Task: estimate the r2SCAN+D3(BJ) result for As replacing Se (As_Se) (site 2 of 2) in Cd3 S2 Se1 [R3, #146] (1 in 4).
Answer: calculated maximum gap around the Fermi energy 1.080 eV and calculated HOMO-LUMO energy gap ΔE_HL 0.000 eV

Task: estimate the r2SCAN meta-GGA result for Cl replacing Se (Cl_Se) (3-fold site) in Ge1 Se4 Sr2 [Ama2, #40] (1 in 16).
Answer: substitution energy E_sub -0.25 eV

Task: estimate the DFT (PBEsol) result for Sn replacing Hf (Sn_Hf) (site 4 of 5) in Hf5 N7 Nb1 Ti1 [R3m, #160] (6.67% Sn).
Answer: electronic density of states near the Fermi level (within about 0.4 eV) 0.328 states/eV per atom

Q: What does DFT-LDA give for Fe2 Ni2 Pd1 Pt1 [P4/mmm, #123]?
A: The electronic density of states near the Fermi level (within about 0.2 eV) is 1.167 states/eV per atom, the spin polarization around the Fermi energy is -62.30 % and the largest on-site spin moment is 2.779 μB.

Task: estimate the DFT (PBEsol) result for ordered Ga0.2Al0.8P0.4As0.6 [I-4m2, #119].
Answer: calculated band gap 1.36 eV

Task: estimate the optPBE-vdW result for an ultrathin sheet of S8 Sn3 Ta1 [C2/m, #12] (1 layer).
Answer: vacuum work function 5.77 eV

When SnSe (orthorhombic (GeS-type, Pnma)) is measured, the electron affinity is 4.03 eV ((100) face, photoemission plus optical absorption).
Q: What does r2SCAN+rVV10 give for the (110) surface of SnSe [I4/m] (12.1 Å film)?
A: The E_vac − E_CBM is 3.94 eV.

Task: estimate the r2SCAN meta-GGA result for Al replacing Mg (Al_Mg) (11-fold site) in Ag2 Cu1 Mg4 [R-3m, #166] (1 in 16).
Answer: electronic density of states near the Fermi level (within about 0.4 eV) 0.302 states/eV per atom

Task: estimate the DFT-LDA result for ordered SnGeSe1.75S1.25 [P1, #1] (remark: doubtful: it includes the strain energy of another functional's geometry).
Answer: ΔH_f -0.38 eV per atom

Q: What does MACE-MPA-0 (machine-learned potential) give for the (10-10) surface of Ru5 Ta1 [P-62m, #189] (16.4 Å film)?
A: The specific surface energy is 2.83 J/m².

Q: What does r2SCAN meta-GGA give for Cd1 Pb2 S3 [Imm2, #44]?
A: The harmonic average of the effective mass of holes over crystal directions is 0.563 m_e.

Q: What does r2SCAN meta-GGA give for a neutral Pb vacancy (next to 6 Se) in Pb4SSe2Te [R3m] (32-atom cell, from the pure elements)?
A: The defect formation energy is 2.49 eV.

Q: What does r2SCAN meta-GGA give for Sn replacing Ge (Sn_Ge) in L12 Ni3Ge (1 in 8)?
A: The cell length a is 3.553 Å, the average of the 12 shortest interatomic distances from the doping site is 2.570 Å and the relative change in mean atomic volume is 1.773 %.

Task: estimate the r2SCAN meta-GGA result for a (0001)-cut slab of Co1 Ir4 (about 11 Å thick ({111} on the underlying cubic axes)).
Answer: vacuum work function 5.54 eV

Task: estimate the DFT (PBEsol) result for Ru replacing vanadium (Ru_V) in α-Cu3V2O8 (1 in 4) (remark: doubtful: the moment doesn't fit the electron count, so bands are partly filled on this k-mesh).
Answer: electronic density of states near the Fermi level (within about 0.4 eV) 0.403 states/eV per atom, spin polarization around the Fermi energy -4.66 %, net spin magnetisation per cell 0.877 μB and largest on-site spin moment 0.494 μB

Q: What does r2SCAN+SOC give for W replacing Hf (W_Hf) in Hf1 N3 Nb1 Zr1 [P-6m2, #187] (1 in 8) (remark: doubtful: it includes the strain energy of another functional's geometry)?
A: The substitution energy E_sub is 3.45 eV.